At the HSE03 level, Al3RhMg2 in #166 shows a volume of 16.7 A^3/atom. According to r2SCAN, AlGaInN3 in #25 (Pmm2 order with 20% unlike pairs) has a theoretical bandgap of 1.24 eV. According to PBEsol, NaCl-type cesium hydride has a VRH Poisson's ratio of 0.203, a vL (polycrystal) of 2.348 km s⁻¹, a vt (polycrystal) of 1.434 km s⁻¹ and an elastic Debye temperature θD of 150.9 K. At the HSE06 level, ruthenium disulfide in #136 shows a volume of 16.9 A^3/atom. In the lab, RuS2 (Pa-3) shows a volume of 14.72 Å³/atom (diffraction). At the MACE-MPA-0 (machine-learned potential) level, PtCs4O4 in #12 shows a ΔEf of -1.19 eV atom⁻¹. According to r2SCAN, CuRu4Sr2Sb3 in #115 has a volumetric mass density of 7.972 g cm⁻³, a mean nearest-neighbor separation of 2.756 angstrom, an a-axis lattice constant of 4.473 angstrom, a lattice parameter c of 10.50 angstrom and an average Ru-site bond length (first coordination sphere) of 2.595 angstrom. At the MS-B86bl level, Au3Mn in #139 (remark: not the ground state) shows a DOS within ~0.2 eV of EF of 0.379 states/eV per atom, a spin polarization near EF of -18.23 % and a highest spin magnetic moment among all atomic sites of 4.230 Bohr magnetons. According to r²SCAN+D3(BJ), NbPt2S4Se2 in C2/m (at 3 GPa) has a volume of 19.0 A^3/atom.